LiLa2AuO2Te2 in P-4m2
functional: HSE06
calculated electronic band gap: 2.1 eV

CdTe in R3m, no. 160
functional: HSE06
lattice constant a: 8.034 Å
b: 4.638 Å
c-axis length: 11.70 Å
theoretical density: 5.636 g/cm3
mean nearest-neighbour (NN) spacing: 2.841 Å
mean Cd–neighbor distance (4 nearest neighbors): 2.842 Å
experimental value: CdTe (F-43m): density = 5.85 g/cm³ (polycrystal, hot-pressed)

SrAg2SnSi in I4mm, on the lattice of SrMg2SnSi
functional: PBEsol
room-temperature resistivity: 19 micro-ohm cm

Mg3PtAu2 in P4/mmm
functional: LDA
remark: doubtful: it includes the strain energy of another functional's geometry
ΔHf: -0.7 eV atom⁻¹

ZnPbF6 in R-3, +3% uniaxial strain along [1-100], other dimensions held
functional: MACE-MPA-0 (machine-learned potential)
lowest Γ-point phonon frequency excluding acoustic modes (imaginary reported as negative): 93.53 1/cm

Mg₂PbGeAs₄ in I4̄, no. 82
functional: WC
remark: without LO-TO splitting
top zone-centre optical mode: 305 1/cm

KSrAs in F4̄3m, no. 216
functional: PBEsol
incompressibility: 27 GPa

PtSb2 in Fm-3m
functional: PBEsol
remark: without LO-TO splitting
top zone-centre optical mode: 138 1/cm
experimental value: PtSb2 (Pa-3): highest zone-centre phonon = 202 cm⁻¹ (single crystal, 295 K, far-infrared reflectivity)